zinc-blende ZnSe in #216 by MACE-MPA-0+D3(BJ) (machine-learned potential) → longitudinal speed of sound in a polycrystal 4.379 km/s, transverse speed of sound in a polycrystal 2.251 km/s, elastic Debye temperature 264.6 K [observed: longitudinal speed of sound 4.27 km/s (298 K), transverse speed of sound 2.46 km/s, Debye temperature 289 K (calorimetric, low-temperature heat capacity)]
MoTi₂Al in #225 by EAM (force field) → longitudinal speed of sound in a polycrystal 5.665 km/s, transverse speed of sound in a polycrystal 2.665 km/s, elastic Debye temperature 343.9 K
antiperovskite Ti3InC in Pm-3m by MACE-MPA-0 (machine-learned potential) → longitudinal speed of sound in a polycrystal 6.147 km/s, transverse speed of sound in a polycrystal 3.589 km/s, elastic Debye temperature 479.4 K
niobium phosphide in #225 by SevenNet-l3i5 (machine-learned potential) → longitudinal speed of sound in a polycrystal 5.668 km/s, transverse speed of sound in a polycrystal 2.462 km/s, elastic Debye temperature 326.0 K
niobium nitride in #225 by MACE-MPA-0 (machine-learned potential) → longitudinal speed of sound in a polycrystal 7.220 km/s, transverse speed of sound in a polycrystal 2.813 km/s, elastic Debye temperature 426.6 K [observed: Debye temperature 363 K (calorimetric, heat capacity); NbN (hexagonal epsilon-NbN, P63/mmc): longitudinal speed of sound 8.77 km/s (ceramic, 300 K, ultrasonic interferometry), transverse speed of sound 4.91 km/s (ceramic, 300 K, ultrasonic interferometry)]
TiNi3 in Pm-3m, on the lattice of TiPt3 by PET-OMat-S (machine-learned potential) → longitudinal speed of sound in a polycrystal 3.903 km/s, transverse speed of sound in a polycrystal 2.499 km/s, elastic Debye temperature 328.9 K
L21 Co₂FeAl by SevenNet-0 (machine-learned potential) → longitudinal speed of sound in a polycrystal 6.096 km/s, transverse speed of sound in a polycrystal 2.921 km/s, elastic Debye temperature 431.9 K
LiIn₃ in #221 by MACE-MPA-0 (machine-learned potential) → longitudinal speed of sound in a polycrystal 2.898 km/s, transverse speed of sound in a polycrystal 1.382 km/s, elastic Debye temperature 160.8 K